First-principles data

formula	space group	system	theory	average volume per atom [Å³ per atom]	observed
2H-Au	-	+1% [11-20] uniaxial strain	EAM (force field)	16.8	unstrained Au (P63/mmc): volume = 17.77 Å³/atom (diffraction)
cesium thallium bromide CsTlBr2	R-3m, #166	-	LDA	37.7	-
cadmium tin selenide Cd3SnSe4	I-42m, #121	-	r2SCAN+SOC	31.0	-
intermetallic TiAu5	Cmmm, #65	external pressure of 10 GPa	CHGNet 0.3.0 (machine-learned potential)	16.6	-
Pb3SnSeTe3	P4/mmm, #123	-	r²SCAN	33.0	-
beryllium oxide BeO2	Pa-3, #205	+1% biaxial strain parallel to (001)	rMS-RPBEl	6.8	-
WSCl4	P-1, #2	external pressure of 1.5 GPa	rVV10	23.7	WSCl4 (P-1) at ambient pressure: volume = 26.27 Å³/atom (diffraction)
GeSi5C6	P-4m2, #115	-	GFN1-xTB (tight binding)	11.4	-
intermetallic Zr4Nb4AlGa3	Amm2, #38	-	PBEsol	18.5	-
intermetallic Mn3FeNi2	P4/mmm, #123	+1.5% biaxial strain parallel to (110)	PBEsol	11.6	-
titanium tantalum vanadium carbide Ti2TaVC4	R-3m, #166	-	SG4	9.9	-
intermetallic Li2AgCu2	I4/mmm, #139	-	PET-MAD-S 1.6 (machine-learned potential)	13.4	-
Pt5S3Se5Te2	P3m1, #156	-	rVV10	22.0	-
cubic antiperovskite Sr3SnO	-	-	PBEsol	26.5	-
AgBSe2	I-42d, #122	-	MS-PBEl	19.2	-
intermetallic FeCo5	P-62m, #189	-	PBEsol	10.5	-
potassium gold selenide KAuSe2	P4/mbm, #127	-1% biaxial strain parallel to (100)	LDA	25.1	unstrained KAuSe2 (P4/mbm): volume = 27.16 Å³/atom (diffraction)
ThOHF	R-3m	-	HSE06+D3(BJ)	12.6	-
rubidium sodium tantalum selenide RbNa2TaSe4	I-42m, #121	external pressure of 2 GPa	r²SCAN	29.2	-
lanthanum silicide LaSi2	P63mc, #186	-	r²SCAN	23.2	-
intermetallic Ba2CuAl7	P-4m2, #115	-	OFR2	22.5	-
intermetallic Ba2LaAu	P4/mmm, #123	-	r2SCAN+SOC	40.8	-
wolframite-type MgMoO4	-	-	vdW-DF3-opt2	11.0	MgMoO4 (C2/m): volume = 13.23 Å³/atom (293 K, diffraction)
intermetallic Hf2MnPd	Fm-3m, #225	-	PET-OMat-S (machine-learned potential)	17.0	-